First-principles data

| crystal | space group | system | theory | result | experimental value |
|---|---|---|---|---|---|
| triclinic K4SnO4 (potassium orthostannate) | P-1 | - | r2SCAN | energy of formation -1.68 eV/atom | - |
| trigonal Sc4Hf3Ge2N10 | P-3m1 | (0001) face | r2SCAN | work function 4.79 eV | - |
| cubic Zr4Au2B | Fd-3m | - | PBEsol | calculated band gap 0.00 eV | - |
| CuAgP4 | P21 | temperature: 600, bands: hse06, carriers: holes, doping: 19 | AMSET without the carriers' screening of phonons (r²SCAN's bands fitted to HSE06's, with spin-orbit coupling) | mobility of holes at 600 K by AMSET 155 cm²/(V s); mobility of holes at 600 K by AMSET along the second-best axis 173 cm²/(V s); share of polar phonons in the pure crystal's scattering of holes at 600 K 64 %; rate at which polar phonons scatter holes in the pure crystal at 600 K 12.3 per ps; mobility with 10¹⁹ holes per cm³ at 600 K by AMSET 92 cm²/(V s); conductivity with 10¹⁹ holes per cm³ at 600 K by AMSET 147 S/cm | - |
| cubic BeTe (beryllium telluride) | F-43m | carriers: electrons | a model fitted to full electron-phonon transport (PBEsol, on bands fitted to HSE06's) | best power factor with electrons, as a mean over directions, by a model fitted to full matrix elements 40 μW/(cm K²) | - |
| α-PbO2-type SnO2 | Pbcn | - | HSE06 | calculated band gap 3.13 eV | SnO2 (Pbcn): band gap 3.74 eV (film, optical transmission) |
| LaTa2O6 | Pnma | - | r2SCAN | density 8.37 g/cm³; energy above competing phases 37 meV/atom; cohesive energy 7.36 eV/atom; states at Fermi level 0.28 per eV per atom | - |
| orthorhombic Sr4Sb2Se | Pbam | - | r²SCAN+rVV10 | bulk modulus 34 GPa | - |
| trigonal HfZr2O3 | P-31m | - | r2SCAN | density 8.98 g/cm³; cohesive energy 7.12 eV/atom; states at Fermi level 0.224 per eV per atom | - |
| tetragonal Al2AsP | I-42d | - | HSE06+D3 | calculated band gap 2.09 eV | - |
| Ca3Al2Ge3O12 garnet | - | - | DD-r²SCANH with spin-orbit coupling | calculated band gap 7.38 eV | optical gap 6.0 eV (garnet, approximate, absorption edge near 210 nm, diffuse reflectance) |
| cubic CsBaYWO6 | F-43m | - | r2SCAN | shear modulus 76 GPa; Young's modulus 194 GPa | - |
| PbI2 | P63/mmc | - | HSE06+D3 | calculated band gap 2.41 eV | PbI2 (P-3m1): band gap 2.32 eV (298 K, direct) |
| monoclinic AgBi8Cu7O8Se2S6 | C2 | - | r²SCAN+rVV10 | energy of formation -0.78 eV/atom | - |
| PbSn2TeSe2 | Pnma | temperature: 600, bands: hse06, carriers: electrons, doping: 19 | perturbation theory (r²SCAN) | electronic permittivity, as AMSET was given it 17.4 | - |
| hexagonal V5Si3B | P63/mcm | - | r2SCAN | energy of formation -0.68 eV/atom | - |
| tetragonal CuHgCdInTe4 | I-4 | temperature: 600, bands: hse06, carriers: holes, doping: 19 | phonons at Γ and the response to a field (r²SCAN) | static permittivity, as AMSET was given it 16.0; polar phonon's effective energy 13 meV | - |
| rhombohedral Y6MgC3S4 | R-3m | - | HSE06 | calculated least direct gap 0.95 eV; density 4.57 g/cm³; energy above competing phases 23 meV/atom | - |
| Ba3SiO | P63/m | - | r2SCAN | net moment 0.00 μB/atom | - |
| tetragonal Ba2TaO4 | P4/mmm | - | r2SCAN | calculated band gap 0.00 eV | - |
| orthorhombic Cu3NiPd2O6 | Pmna | - | r2SCAN | energy above competing phases 17 meV/atom | - |
| rhombohedral Zr2S3 | R-3 | - | r²SCAN+rVV10 | spin polarisation of the current, negative for the minority spin 0.00 %; root-mean-square Fermi velocity 4.38 10⁵ m/s; lowest plasma frequency of any direction 1.53 eV; resistivity times mean free path 24.6 10⁻¹⁶ Ω m²; resistivity times mean free path, along the best axis 18.1 10⁻¹⁶ Ω m²; resistivity times mean free path, along the worst axis 89.3 10⁻¹⁶ Ω m² | - |
| rhombohedral Ta5Nb3O12 | R3 | (10-11) face | r2SCAN | surface energy 1.09 J/m2 | - |
| monoclinic Zn3Be2S5 | Cm | - | r2SCAN | density 3.58 g/cm³; energy above competing phases 26 meV/atom; cohesive energy 3.73 eV/atom | - |